Task: estimate the DFT-PBEsol result for VAuZn₂ (space group P4/mmm, no. 123).
Answer: formation energy from the elements -0.07 eV atom⁻¹

Task: estimate the DFT (r2SCAN) result for SnGe (space group P6₃mc, no. 186).
Answer: formation energy from the elements 0.04 eV atom⁻¹

Q: What does r2SCAN+rVV10 give for Sc2Ge2S5 (space group P-3m1)?
A: The formation energy from the elements is -1.30 eV atom⁻¹.

Q: What does DFT-PBEsol give for Ge₂Bi₂Se₂Te₃ (space group Cm, no. 8)?
A: The formation energy from the elements is -0.15 eV atom⁻¹.

Task: estimate the DFT-PBEsol result for GaAl (space group Cmmm, no. 65).
Answer: formation energy from the elements 0.01 eV atom⁻¹

Task: estimate the optB88-vdW result for a sheet of HfSeS (remark: doubtful: it includes the strain energy of another functional's geometry).
Answer: formation energy from the elements -1.55 eV atom⁻¹

Q: What does PET-MAD-S 1.6 (machine-learned potential) give for C40 HfSn₂?
A: The formation energy from the elements is -0.27 eV atom⁻¹.

Q: What does SevenNet-l3i5 (machine-learned potential) give for LaNiBN (space group P4/nmm, no. 129)?
A: The formation energy from the elements is -1.00 eV atom⁻¹.

Task: estimate the WC result for TlBiTe2 (space group R-3m) (remark: doubtful: it includes the strain energy of another functional's geometry).
Answer: formation energy from the elements -0.24 eV atom⁻¹

Task: estimate the DFT-PBE result for Sr₂SnTiO₆ (space group P4/mmm, no. 123) (remark: doubtful: it includes the strain energy of another functional's geometry).
Answer: formation energy from the elements -2.63 eV atom⁻¹

Q: What does MACE-MPA-0 (machine-learned potential) give for ZrTiO4 (space group P2/c)?
A: The formation energy from the elements is -3.34 eV atom⁻¹.
In experiments on ZrTiO4 (alloy, Pbcn), the formation enthalpy is -2024 kJ/mol, or -3.496 eV/atom (298.15 K, oxide-melt solution calorimetry).

Task: estimate the r2SCAN+D3(BJ) result for a freestanding sheet of Bi₂Te₃ (space group R3̄m, no. 166) (number of layers: 1) (remark: doubtful: it includes the strain energy of another functional's geometry).
Answer: formation energy from the elements -0.20 eV atom⁻¹

Q: What does DFT-PBEsol give for Sr₂MgIn₃Ag₂ (space group I4mm, no. 107)?
A: The formation energy from the elements is -0.23 eV atom⁻¹.

Task: estimate the DFT-PBE result for YScAl₄N₆ (space group Pm, no. 6) (remark: doubtful: it includes the strain energy of another functional's geometry).
Answer: formation energy from the elements -1.42 eV atom⁻¹

Task: estimate the PET-OMat-S (machine-learned potential) result for IrCuAl₂ (space group Cmme, no. 67).
Answer: formation energy from the elements -0.66 eV atom⁻¹

Task: estimate the vdW-DF-cx result for GeSb₂Se₄ (space group R3m, no. 160).
Answer: formation energy from the elements -0.26 eV atom⁻¹